According to PET-OMat-S (machine-learned potential), SrAg₄In intermetallic (F-43m) has a ΔEf of -0.2 eV per atom.

At the vdW-DF2 level, HfNb₂C₃ (hafnium niobium carbide) (P-3m1) (remark: doubtful: it includes the strain energy of another functional's geometry) shows a ΔEf of -0.7 eV per atom.

According to LAK, AuPt₂ intermetallic (P-3m1) has a ΔEf of 0.0 eV per atom.

At the PET-OMat-S (machine-learned potential) level, Cd₂ScZn intermetallic (F-43m) shows a ΔEf of -0.2 eV per atom.

At the r2SCAN level, Na3N (Pm-3m) shows a ΔEf of 0.2 eV per atom.

According to HSE06, MgLaCuGa₂ intermetallic (I-4m2) (remark: doubtful: it includes the strain energy of another functional's geometry) has a ΔEf of -0.5 eV per atom.

According to LAK, ZrTa2N (P4/nmm) (remark: doubtful: it includes the strain energy of another functional's geometry) has a ΔEf of -0.9 eV per atom.

Experiment gives Cu2GeS3 (Cc) a formation enthalpy of -213.7 kJ/mol (298 K, EMF). At the PBEsol level, monoclinic Cu₂GeS₃ (Cc) shows a ΔEf of -0.4 eV per atom.

According to MS0, Ag₃Cu intermetallic (P4/mmm) has a ΔEf of 0.1 eV per atom.

According to HSE06, IrNi₄Zn₅ intermetallic (P4/mmm) (remark: doubtful: it includes the strain energy of another functional's geometry) has a ΔEf of -0.3 eV per atom.

According to HSE06, HfNb₄ intermetallic (R-3m) has a ΔEf of 0.1 eV per atom.

At the r2SCAN+SOC level, BaSrZn2Si2 (P-3m1) shows a ΔEf of -0.5 eV per atom.

At the TPSS level, NaZr₂BiTe₂ (sodium zirconium bismuth telluride) (R-3m) (remark: doubtful: it includes the strain energy of another functional's geometry) shows a ΔEf of -0.7 eV per atom.

According to PET-MAD-S 1.6 (machine-learned potential), LiClF (I4/mmm) has a ΔEf of -1.9 eV per atom.

Experiment gives MgB2 (P6/mmm) a formation enthalpy of -51.5 kJ/mol (calorimetry). According to HSE06, hexagonal MgB₂ (remark: doubtful: it includes the strain energy of another functional's geometry) has a ΔEf of -0.1 eV per atom.

At the r2SCAN level, Sr₆STeSe₄ (C2/m) shows a ΔEf of -2.3 eV per atom.